{"formula": "monoclinic silicon(IV) oxide (SiO2)", "sg": "#9", "case": "-3% [100] uniaxial strain", "xc": "non-SCC DFTB (tight binding)", "volume [Å³ per atom]": 14.2, "lab value": "unstrained SiO2 (Cc): volume 14.65 Å³/atom (diffraction)"}
{"formula": "hexagonal TaWCo6", "sg": "#187", "xc": "MACE-MPA-0 (machine-learned potential)", "volume [Å³ per atom]": 11.9}
{"formula": "hexagonal GaBN2", "sg": "#189", "xc": "rev-vdW-DF2", "volume [Å³ per atom]": 11.5}
{"formula": "monoclinic ordered W0.875Mo0.125", "sg": "#12", "case": "biaxially strained by +0.5% in the (001) plane", "xc": "DFT (PBE)", "volume [Å³ per atom]": 16.2}
{"formula": "NaLaHf2O6", "sg": "Amm2", "xc": "MACE-MPA-0 (machine-learned potential)", "volume [Å³ per atom]": 13.9}
{"formula": "orthorhombic ZrGe2O6", "sg": "#21", "xc": "MACE-MPA-0 (machine-learned potential)", "volume [Å³ per atom]": 19.9}
{"formula": "tetragonal Zr2FeBiTe2", "sg": "#115", "xc": "MACE-MPA-0 (machine-learned potential)", "volume [Å³ per atom]": 23.0}
{"formula": "monoclinic NbW3S7Se", "sg": "#6", "case": "+0.75% [010] uniaxial strain", "xc": "GFN1-xTB (tight binding)", "volume [Å³ per atom]": 17.1}
{"formula": "monoclinic IrCu2Al6", "sg": "#10", "xc": "DFT (PBEsol)", "volume [Å³ per atom]": 16.3}
{"formula": "rock-salt strontium monosulfide", "xc": "PBE+D3", "volume [Å³ per atom]": 27.6, "lab value": "volume 27.26 Å³/atom (diffraction)"}
{"formula": "cubic cesium titanium(IV) chloride (Cs2TiCl6)", "sg": "#225", "xc": "AM05", "volume [Å³ per atom]": 32.2, "lab value": "volume 29.64 Å³/atom (diffraction)"}
{"formula": "hexagonal-diamond germanium", "xc": "DFT (PBEsol)", "volume [Å³ per atom]": 22.8, "lab value": "Ge (Fd-3m): volume 22.63 Å³/atom (298 K, diffraction)"}
{"formula": "HfZrTaN3", "sg": "P3m1", "case": "at 20 GPa", "xc": "PET-MAD-S 1.6 (machine-learned potential)", "volume [Å³ per atom]": 10.7}
{"formula": "monoclinic Ga7AlP3As5", "sg": "#8", "case": "-1.5% [001] uniaxial strain", "xc": "PET-OMAD-S (machine-learned potential)", "volume [Å³ per atom]": 21.6}
{"formula": "tetragonal Ce2CuS4", "sg": "#139", "xc": "SevenNet-0 (machine-learned potential)", "volume [Å³ per atom]": 21.4}
{"formula": "orthorhombic Pb4SSeTe2", "sg": "#25", "case": "biaxially strained by -0.8% in the (010) plane", "xc": "GFN1-xTB (tight binding)", "volume [Å³ per atom]": 26.9}
{"formula": "monoclinic Al2B4N5As", "sg": "#8", "xc": "rVV10", "volume [Å³ per atom]": 12.9}
{"formula": "monoclinic ordered TaAs1.5P0.5", "sg": "#8", "case": "+2% [001] uniaxial strain", "xc": "PET-OMat-S (machine-learned potential)", "volume [Å³ per atom]": 18.1}
{"formula": "tetragonal ordered W0.5Mo0.5O3", "sg": "#139", "case": "biaxially strained by -1.5% in the (100) plane", "xc": "SevenNet-l3i5 (machine-learned potential)", "volume [Å³ per atom]": 14.1}
{"formula": "rhombohedral Co3PdSi4", "sg": "#146", "xc": "DFT (PBEsol)", "volume [Å³ per atom]": 11.4}
{"formula": "B2 nickel monosilicide", "xc": "MACE-MPA-0 (machine-learned potential)", "volume [Å³ per atom]": 11.1, "lab value": "NiSi (Pnma): volume 12.15 Å³/atom (diffraction)"}
{"formula": "SnSi4", "sg": "R3m", "xc": "GFN1-xTB (tight binding)", "volume [Å³ per atom]": 23.7}
{"formula": "tetragonal ordered Sn0.5Ge0.5N", "sg": "#122", "case": "pressure: 4 GPa", "xc": "DFT (PBEsol)", "volume [Å³ per atom]": 13.7}
{"formula": "orthorhombic Sr3NbRu2O9", "sg": "#65", "case": "biaxially strained by +2% in the (001) plane", "xc": "MACE-MPA-0 (machine-learned potential)", "volume [Å³ per atom]": 13.3}
{"formula": "tetragonal YSc2In3N6", "sg": "#107", "xc": "PET-OMAD-S (machine-learned potential)", "volume [Å³ per atom]": 12.4}
{"formula": "NaCrSe2", "sg": "R-3m", "xc": "DFT-LDA", "volume [Å³ per atom]": 19.5, "lab value": "volume 20.34 Å³/atom (4 K, diffraction)"}
{"formula": "Mg2SiO4", "sg": "P-3m1", "case": "+3% biaxial strain in the (10-10) plane", "xc": "PET-OMat-S+D3(BJ) (machine-learned potential)", "volume [Å³ per atom]": 10.9, "lab value": "unstrained Mg2SiO4 (Pnma): volume 10.37 Å³/atom (diffraction)"}
{"formula": "InAl3As4", "sg": "Amm2", "case": "-1% biaxial strain in the (010) plane", "xc": "DFT (PBEsol)", "volume [Å³ per atom]": 23.8}
{"formula": "trigonal Ga2AlPAs2", "sg": "#156", "case": "biaxially strained by -1.5% in the (11-20) plane", "xc": "r2SCAN meta-GGA", "volume [Å³ per atom]": 21.5}
{"formula": "TlBi", "sg": "Pm-3m", "case": "at 1.5 GPa", "xc": "revPBE+D3(BJ)", "volume [Å³ per atom]": 28.6}
{"formula": "orthorhombic In2CrO5", "sg": "#63", "xc": "PBE+U", "volume [Å³ per atom]": 13.5}
{"formula": "cubic Sr2HfGeO6", "sg": "#225", "xc": "DFT (PBEsol)", "volume [Å³ per atom]": 12.2}